Si: silicon with 1 C, 1 O, 1 Si and 1 H added, structure faf63c | r²SCAN | E_rel (start = 0) -3.85 eV
Be-doped (10^20.23 cm⁻³) GaSb alloyed with 10% GaAs and grown at 480 °C with an anion share of 0.7 | r²SCAN | log₁₀(p/cm⁻³) 20.23 | acceptor level above the valence band maximum 0.0110 eV | decimal logarithm of the compensation charge density in cm⁻³ 13.28 | dopant supersaturation -0.0557 eV
HfN electrode on a bilayer dielectric of 2.6-nm-thick HfO₂ and 0.4-nm-thick SiO₂ with 2 nitrogen atom(s) in the oxygen plane | Tsu-Esaki tunnelling with the PBEsol/HSE06 barrier and PBEsol band mass | log10 of the gate leakage J_leak -3.96 A/cm²
TaS₂Cl₂ in C2/m, No. 12 | HSE06 | theoretical energy band gap 2.2 eV
KHg2-type SrAl₂ | r²SCAN | mass density 3.13 g/cm^3 | energy above the lowest-energy combination of other phases -8 meV per atom | cohesive energy of the solid 3.29 eV atom⁻¹ | electronic DOS g(EF) 0.17 per eV per atom [experiment: density 3.12 g/cm³ (orthorhombic)]
homoepitaxial Pd(100) film grown at 445 K and 0.5 ML/s | PBE barriers and bonds in kinetic Monte Carlo | log₁₀ of the island density N in cm⁻² 12.64 | uncovered seed fraction at 1 ML 11.1 %
HF + CC(F)(F)C(=O)O (T = 180 °C, P = 10000 Pa) | PBE-D3 (remark: the pressure is the additive's, beside 1,000 Pa of HF) | proportion of the nitride etch rate attributable to the co-reactant 0.91 | saddle-point energy on oxide with the helper molecule 0.01 eV | log10 nitride ER (nm/min) 0.52 | log₁₀(selectivity for nitride) 5.25
ordered Cs₀.₂₅K₀.₇₅S in P3̄m1, No. 164 | r²SCAN+rVV10 | mass density 2.45 g/cm^3 | energy above the lowest-energy combination of other phases 11 meV per atom | cohesive energy of the solid 3.10 eV atom⁻¹
TbNiGe₂ in Cmcm, No. 63 | r²SCAN | ΔHf -0.8 eV atom⁻¹
Y₂Ti₅AlSi₂ in I4/mmm, No. 139 | r²SCAN | mass density 4.35 g/cm^3 | energy above the lowest-energy combination of other phases 22 meV per atom | cohesive energy of the solid 5.00 eV atom⁻¹ | electronic DOS g(EF) 0.49 per eV per atom
LaTiRh in P4/nmm | r²SCAN | V/N 22 Å^3/atom
InSnF₃ in P3̄, No. 147 | r²SCAN | m*_DOS,e 1.49 m0 | electron effective mass in the lightest direction 0.92 m0 | maximum directional electron effective mass 1.05 m0 | CB to CB+1 separation ΔE at the CBM k-point 0.83 eV | hole density-of-states effective mass 5.44 m0 | mh* along the lightest direction 2.12 m0
CsSi3P3 in P2/m | r²SCAN+rVV10 | V/N 26 Å^3/atom
K2Bi3F11 in Cm | r²SCAN | V/N 16 Å^3/atom
anti-Th3P4-type Y₄Sb₃ | PBE | V/N 28 Å^3/atom [experiment: volume 26.47 Å³/atom (diffraction)]
Li₂SO₄ in Fd3̄m, No. 227 | r²SCAN | V/N 9 Å^3/atom [experiment: Li2SO4 (P21/c): volume 11.70 Å³/atom (diffraction)]
Pd overlayer separated from the (110) face of GaP by 3 silicon planes | r²SCAN | ΦBn 1.71 eV
YSeCl in Pmmn, No. 59 | HSE06 | theoretical minimum direct band gap 3.26 eV
AlGeS in R3̄m, No. 166, (0001) face | r²SCAN+D4 | E_vac − E_VBM 4.1 eV
La₂PdO₂Se₂ in Immm, No. 71 | optB86b-vdW | V/N 20 Å^3/atom
spinel ZnGa2O4 in Fd-3m | DD-r²SCANH with spin-orbit coupling | DD-r²SCANH Eg(min. direct) − Eg(fundamental) 0.19 eV
SrB₄O₇ in Pmn2₁, No. 31, neutral B vacancy (VB), B-rich | r²SCAN | ΔEf 9.7 eV
crystal of SnSe grown at anion share 1 and a temperature of 700 °C, with silver doping of 10^20.3 per cm³ | r²SCAN | log₁₀(p/cm⁻³) 20.50 | acceptor level above the valence band maximum 0.000865 eV | dopant supersaturation 0.0371 eV
Mo₂N₃ in P3̄m1, No. 164 | r²SCAN+rVV10 | mass density 8.08 g/cm^3 | cohesive energy of the solid 5.72 eV atom⁻¹ | electronic DOS g(EF) 0.287 per eV per atom